{"compound": "Mg4SnGe", "space_group": "P4/mmm", "method": "r²SCAN", "C33 [GPa]": 104.5, "C44 [GPa]": 42.22, "VRH Poisson's ratio": 0.181, "longitudinal sound velocity v_l (polycrystalline) [km/s]": 5.609, "transverse acoustic velocity v_T in polycrystalline form [km/s]": 3.499, "θ_D from the mean sound velocity [K]": 400.0}
{"compound": "MgSiN2", "space_group": "No. 160", "method": "PBE+D3(BJ)", "C33 [GPa]": 367.9, "C44 [GPa]": 56.47}
{"compound": "wurtzite GaAs", "method": "RPBE+D3", "C33 [GPa]": 150.6, "C44 [GPa]": 32.16}
{"compound": "CdCl2", "space_group": "R-3m", "system": "on the lattice of CdBr2", "method": "PBE+D3(BJ)", "C33 [GPa]": 0.39, "C44 [GPa]": 1.93}
{"compound": "Hg2MgN2", "space_group": "No. 164", "method": "GGA-PBE", "C33 [GPa]": 139.3, "C44 [GPa]": 28.65, "VRH Poisson's ratio": 0.342, "longitudinal sound velocity v_l (polycrystalline) [km/s]": 3.613, "transverse acoustic velocity v_T in polycrystalline form [km/s]": 1.770, "θ_D from the mean sound velocity [K]": 241.7}
{"compound": "Ga4Se3S", "space_group": "No. 156", "method": "PBE+D3(BJ)", "C33 [GPa]": 36.36, "C44 [GPa]": 10.51, "VRH Poisson's ratio": 0.241}
{"compound": "Ga2InP3", "space_group": "No. 156", "method": "GGA-PBE", "C33 [GPa]": 146.8, "C44 [GPa]": 37.38, "VRH Poisson's ratio": 0.247, "empirically estimated Vickers hardness [GPa]": 6.350, "longitudinal sound velocity v_l (polycrystalline) [km/s]": 5.431, "transverse acoustic velocity v_T in polycrystalline form [km/s]": 3.150}
{"compound": "WO3", "space_group": "P4/nmm", "method": "GGA-PBEsol", "C33 [GPa]": 240.3, "C44 [GPa]": 60.75, "VRH Poisson's ratio": 0.273, "longitudinal sound velocity v_l (polycrystalline) [km/s]": 6.811, "transverse acoustic velocity v_T in polycrystalline form [km/s]": 3.805, "θ_D from the mean sound velocity [K]": 524.1, "measured": "WO3 (phase not stated): Debye temperature = 380 K (1 to 55 K, calorimetric, heat capacity)"}
{"compound": "Al3GaAs3Sb", "space_group": "No. 160", "method": "LDA", "C33 [GPa]": 138.2, "C44 [GPa]": 34.63, "VRH Poisson's ratio": 0.255, "empirically estimated Vickers hardness [GPa]": 5.996, "longitudinal sound velocity v_l (polycrystalline) [km/s]": 5.275, "transverse acoustic velocity v_T in polycrystalline form [km/s]": 3.023}
{"compound": "Mg2STe", "space_group": "R3m", "method": "GGA-PBEsol", "C33 [GPa]": 75.81, "C44 [GPa]": 11.43, "VRH Poisson's ratio": 0.353, "longitudinal sound velocity v_l (polycrystalline) [km/s]": 4.490, "transverse acoustic velocity v_T in polycrystalline form [km/s]": 2.141, "θ_D from the mean sound velocity [K]": 237.4}
{"compound": "A-type Y2O3", "space_group": "P-3m1", "method": "GGA-PBE", "C33 [GPa]": 170.9, "C44 [GPa]": 77.19}
{"compound": "ZrSSe", "space_group": "No. 156", "method": "PBE+D3(BJ)", "C33 [GPa]": 47.42, "C44 [GPa]": 13.59}
{"compound": "Nb3SnPb2O9", "space_group": "No. 164", "method": "GGA-PBEsol", "C33 [GPa]": 210.7, "C44 [GPa]": 80.86, "VRH Poisson's ratio": 0.413, "longitudinal sound velocity v_l (polycrystalline) [km/s]": 5.495, "transverse acoustic velocity v_T in polycrystalline form [km/s]": 2.112, "θ_D from the mean sound velocity [K]": 302.3}
{"compound": "B4 MgSe", "method": "GGA-PBE", "C33 [GPa]": 69.26, "C44 [GPa]": 14.70, "VRH Poisson's ratio": 0.343, "longitudinal sound velocity v_l (polycrystalline) [km/s]": 4.569, "transverse acoustic velocity v_T in polycrystalline form [km/s]": 2.233, "θ_D from the mean sound velocity [K]": 249.3}
{"compound": "AlInSb2", "space_group": "No. 160", "method": "GGA-PBEsol", "C33 [GPa]": 90.60, "C44 [GPa]": 21.63, "VRH Poisson's ratio": 0.281, "empirically estimated Vickers hardness [GPa]": 3.697, "longitudinal sound velocity v_l (polycrystalline) [km/s]": 4.004, "transverse acoustic velocity v_T in polycrystalline form [km/s]": 2.209}
{"compound": "InBPAs", "space_group": "No. 160", "method": "r²SCAN", "C33 [GPa]": 224.3, "C44 [GPa]": 46.46, "VRH Poisson's ratio": 0.250, "empirically estimated Vickers hardness [GPa]": 7.576, "longitudinal sound velocity v_l (polycrystalline) [km/s]": 5.527, "transverse acoustic velocity v_T in polycrystalline form [km/s]": 3.192}
{"compound": "HfSeTe", "space_group": "P3m1", "method": "rev-vdW-DF2", "C33 [GPa]": 40.62, "C44 [GPa]": 12.46, "VRH Poisson's ratio": 0.225}
{"compound": "CdZnSe2", "space_group": "P3m1", "method": "LDA", "C33 [GPa]": 115.2, "C44 [GPa]": 18.33, "VRH Poisson's ratio": 0.343, "longitudinal sound velocity v_l (polycrystalline) [km/s]": 3.991, "transverse acoustic velocity v_T in polycrystalline form [km/s]": 1.950, "θ_D from the mean sound velocity [K]": 224.3}
{"compound": "BiSbTe3", "space_group": "No. 160", "method": "r2SCAN+D3(BJ)", "C33 [GPa]": 33.74, "C44 [GPa]": 21.71, "VRH Poisson's ratio": 0.234}
{"compound": "rutile WO2", "method": "GGA-PBEsol", "C33 [GPa]": 544.8, "C44 [GPa]": 156.5, "VRH Poisson's ratio": 0.283}
{"compound": "AlN", "system": "pressurized to 10 GPa", "method": "GGA-PBEsol", "C33 [GPa]": 379.2, "C44 [GPa]": 111.7, "measured": "AlN (P63mc) at ambient pressure: C44 = 125 GPa; AlN (wurtzite, P63mc) at ambient pressure: C33 = 389 GPa (298 K)"}
{"compound": "Li3N", "space_group": "P6/mmm", "method": "GGA-PBE", "C33 [GPa]": 145.6, "C44 [GPa]": 17.71, "VRH Poisson's ratio": 0.236, "longitudinal sound velocity v_l (polycrystalline) [km/s]": 8.756, "transverse acoustic velocity v_T in polycrystalline form [km/s]": 5.144, "θ_D from the mean sound velocity [K]": 761.9, "measured": "C33 = 118 GPa (acoustic slopes of measured phonon dispersion curves), C44 = 17 GPa (acoustic slopes of measured phonon dispersion curves), Debye temperature = 670 K (alpha, hexagonal, single crystal, calorimetric, heat-pulse relaxation calorimetry)"}
{"compound": "ZrPbO2Se", "space_group": "No. 123", "system": "at the lattice parameters of BaZrO2Se", "method": "GGA-PBE", "C33 [GPa]": 156.6, "C44 [GPa]": 25.99, "VRH Poisson's ratio": 0.262, "longitudinal sound velocity v_l (polycrystalline) [km/s]": 4.700, "transverse acoustic velocity v_T in polycrystalline form [km/s]": 2.668, "θ_D from the mean sound velocity [K]": 323.9}
{"compound": "stishovite (SiO2)", "space_group": "No. 136", "method": "LDA", "C33 [GPa]": 742.1, "C44 [GPa]": 251.9, "VRH Poisson's ratio": 0.215, "longitudinal sound velocity v_l (polycrystalline) [km/s]": 11.86, "transverse acoustic velocity v_T in polycrystalline form [km/s]": 7.142, "θ_D from the mean sound velocity [K]": 1190, "measured": "C33 = 776 GPa (stishovite (rutile structure), 298 K), C44 = 252 GPa (stishovite (rutile structure), 298 K), Poisson's ratio = 0.217 (single crystal, Hill average of measured single-crystal constants), longitudinal speed of sound = 11.7 km/s (stishovite, 298 K, isotropic average from elastic moduli), transverse speed of sound = 7.16 km/s (stishovite, 300 K), Debye temperature = 1152 K (stishovite, 298 K)"}